formula, space group, system, theory, result, measured
lithium calcium silicate (Li₂CaSiO₄), I4̄2m, -, HSE06, calculated minimum direct energy gap 7.70 eV; volumetric mass density 2.95 g/cm³; energy relative to the most stable decomposition products -9 meV/atom, -
LiZnBO3, Cc, -, HSE06, calculated minimum direct energy gap 5.98 eV, -
K₂ZnCr₄O₁₄·2H₂O, P1̄, -, HSE06, calculated minimum direct energy gap 4.14 eV, -
iron uranate (FeUO₄), Pbcn, -, HSE06, calculated minimum direct energy gap 3.21 eV, -
inverse spinel zinc orthostannate, Imma, -, r2SCAN, calculated minimum direct energy gap 1.58 eV, -
cubic perovskite CsCaCl3, Pm-3m, -, HSE06, calculated minimum direct energy gap 7.06 eV, -
double perovskite barium manganese tungstate, Fm3̄m, -, HSE06, calculated minimum direct energy gap 3.33 eV; volumetric mass density 7.34 g/cm³; energy relative to the most stable decomposition products -45 meV/atom, -
tricalcium aluminate (Ca₃Al₂O₆), C2/m, -, HSE06, calculated minimum direct energy gap 5.36 eV, -
cesium thallium selenide CsTlSe₂, I4/mcm, -, r2SCAN, calculated minimum direct energy gap 1.50 eV, -
gallium tin sulfide Ga₄SnS₇, Pmn2₁, -, HSE06, calculated minimum direct energy gap 3.48 eV; calculated SOC-corrected band gap 3.32 eV, Ga4SnS7 (Pc): band gap = 3.1 eV
SrCa2O3, P-3m1, -, HSE06, calculated minimum direct energy gap 5.31 eV, -
rubidium silver antimonide Rb₃Ag₃Sb₂, R3̄m, -, HSE06, calculated minimum direct energy gap 1.91 eV, -
Sc₂Se₂S, C2/m, -, HSE06, calculated minimum direct energy gap 2.33 eV; calculated SOC-corrected band gap 1.33 eV, -
Li3FeSi2O7, P21, -, HSE06, calculated minimum direct energy gap 3.57 eV, -
beta-arsenic tritelluride, -, -, HSE06, calculated minimum direct energy gap 0.57 eV; calculated SOC-corrected band gap 0.41 eV, "As2Te3 (amorphous): optical gap = 0.82 eV (298 K, Tauc extrapolation, quadratic law, optical absorption); As2Te3 (monoclinic, C2/m): band gap = 1.0 eV (0 K)"
Zr3Ni4Sb4, I-42m, -, r2SCAN, calculated minimum direct energy gap 1.15 eV, -
Ba₃SbBO₃, P6₃/mmc, -, HSE06, calculated minimum direct energy gap 2.44 eV, -
ordered Mg₀.₂Hg₀.₄Cd₀.₄Te, I4̄m2, -, HSE06, calculated minimum direct energy gap 1.05 eV, -
silver rhodium sulfide AgRhS₂, R3m, -, HSE06, calculated minimum direct energy gap 1.81 eV; calculated SOC-corrected band gap 1.59 eV, -
RbSbTe₂, R3̄m, -, HSE06, calculated minimum direct energy gap 1.64 eV, -
NaGaO2, Pna21, -, HSE06, calculated minimum direct energy gap 4.66 eV, -
silver cadmium aluminum sulfide AgCd₂AlS₄, Pmn2₁, -, HSE06, calculated minimum direct energy gap 2.65 eV, -
BaFe2H6, P-31m, no spin, r2SCAN, calculated minimum direct energy gap 0.56 eV, -
ZnAl₄As₄Se, R3m, -, HSE06, calculated minimum direct energy gap 2.53 eV, -